First-principles data

Ba2GeAs2 [P21/c] was studied in HSE06, where its calculated band gap Eg equals 0.9 eV.
Cd2ZnS3 [No. 36] was studied in r2SCAN, where its calculated band gap Eg equals 1.9 eV.
TlGaSe3 [P21/c] was studied in HSE06, where its calculated band gap Eg equals 2.2 eV.
Ca3Al2As4 [No. 15] was studied in HSE06, where its calculated band gap Eg equals 1.7 eV.
Within HSE06, AcAsO [No. 63] is found to have a calculated band gap Eg of 0.0 eV.
Sr2F5 [No. 160] was studied in HSE06, where its calculated band gap Eg equals 2.5 eV.
ordered ZnGeAs1.5P0.5 [No. 5] was studied in G0W0 with spin-orbit coupling, where its calculated band gap Eg equals 1.4 eV.
AgZnGaTe3 [C2221] was studied in HSE06, where its calculated band gap Eg equals 1.5 eV.
NiAs2O6 [No. 162] was studied in HSE06, where its calculated band gap Eg equals 4.6 eV.
Within HSE06, baddeleyite-type NbON [No. 14] is found to have a calculated band gap Eg of 2.7 eV. In the lab, NbON (P21/c) shows a band gap of 2.1 eV (film).
ordered PbZr0.75Ti0.25O3 [No. 6] was studied in HSE06, where its calculated band gap Eg equals 3.9 eV.
Within HSE06, Li2P2S6 [No. 14] is found to have a calculated band gap Eg of 2.8 eV.